CuPb<sub>4</sub>TlTe<sub>5</sub> (I-4); DFT (r2SCAN); magnetization M: 0.00 Bohr magnetons per atom
KOCN (R3m); DFT (r2SCAN); bulk elastic modulus: 19 GPa
SiOSe (P21/c); r2SCAN+rVV10; magnetization M: 0.00 Bohr magnetons per atom
LiBeH<sub>6</sub>B (C2); DFT (r2SCAN); average volume per atom: 10.8 Å^3/atom
Pb<sub>2</sub>SiO<sub>4</sub> (C2); DD-r2SCANH with spin-orbit coupling; offset of the lowest direct gap above the band gap computed with DD-r²SCANH: 0.19 eV
h-BN (P63/mmc); r2SCAN+rVV10; average volume per atom: 8.8 Å^3/atom [lab value: volume = 9.04 Å³/atom (diffraction)]
InTeI (P2<sub>1</sub>/c); optB86b-vdW; ρ: 5.29 g/cc; formation energy with respect to competing phases: -25 meV/atom [lab value: density = 5.07 g/cm³ (monoclinic, experimental density, not X-ray)]
BeO (Pnnm), temperature: 300, bands: hse06, doping: 19; r2SCAN's bands fitted to HSE06's (with spin-orbit coupling); band gap E<sub>g</sub> used in the calculation (HSE06 including spin–orbit interaction, overlap counted as negative): 9.40 eV
Zn<sub>3</sub>Ni<sub>2</sub>Ca (P6/mmm); DFT (r2SCAN); ρ: 6.37 g/cc; formation energy with respect to competing phases: 19 meV/atom; energy of cohesion: 2.93 eV/atom; N(E<sub>F</sub>): 0.46 per eV per atom
Zr<sub>4</sub>C<sub>3</sub>Se (R-3m); DFT (r2SCAN); average volume per atom: 14.9 Å^3/atom
Al<sub>3</sub>LuC<sub>3</sub> (P6<sub>3</sub>/mmc); r2SCAN+rVV10; conduction-band effective mass: 0.31 m_e
SnNi<sub>2</sub>As (P-6m2); DFT (r2SCAN); average volume per atom: 15.5 Å^3/atom
RbBCl<sub>4</sub> (I4<sub>1</sub>/a); DFT (LDA); absorption length at 30.4 nm (TDDFT): 105.2 nm; absorption length at 58.4 nm (TDDFT): 9.9 nm; TDDFT reflectance at 30.4 nm: 0.43 %; TDDFT reflectance at 58.4 nm: 9.5 %; 1/e absorption depth at 30.4 nm normalised to that at 58.4 nm: 10.6
NbO<sub>4</sub>Cl (P2<sub>1</sub>); DFT (PBEsol) (remark: without LO-TO splitting); ω<sub>max</sub>(Γ): 913 1/cm
Be<sub>4</sub>Li<sub>7</sub>Si<sub>3</sub>B (P-43m); DFT (r2SCAN); magnetization M: 0.00 Bohr magnetons per atom
SiBr<sub>2</sub>Cl<sub>4</sub> (C2), gap: HSE06, wavelength: 366, thickness: 500; r2SCAN+rVV10 with independent particles and HSE06's gap; independent-particle electronic dielectric constant: 3.86
SrCe2N3 (P-3m1); DFT (r2SCAN); average volume per atom: 17.0 Å^3/atom
Ga<sub>2</sub>O<sub>3</sub> (Cmc2<sub>1</sub>); DFT (r2SCAN); magnetization M: 0.00 Bohr magnetons per atom
λ-Ta2O5 (Pbam); DFT (r2SCAN) (remark: without LO-TO splitting); ω<sub>max</sub>(Γ): 877 1/cm
ZrSeS2 (P21/m), carriers: electrons; a calculation of masses (PBEsol's bands fitted to HSE06's, without spin-orbit coupling); minimum vertical separation between the two lowest conduction bands near the CBM (HSE06): 0.28 eV
LuCuO2 (R-3m); r2SCAN+rVV10; ρ: 7.84 g/cc; formation energy with respect to competing phases: 45 meV/atom; energy of cohesion: 6.21 eV/atom
RbF<sub>2</sub> (I4/mmm); hybrid DFT (HSE06); average volume per atom: 22.5 Å^3/atom
Cs3YF6 (I4/mmm); r2SCAN+rVV10; magnetization M: 0.00 Bohr magnetons per atom
wurtzite CdTe (P63mc); r2SCAN, for one domain at 0 K; absolute value of the piezoelectric charge constant d<sub>33</sub> along the c axis: 2.0 pC/N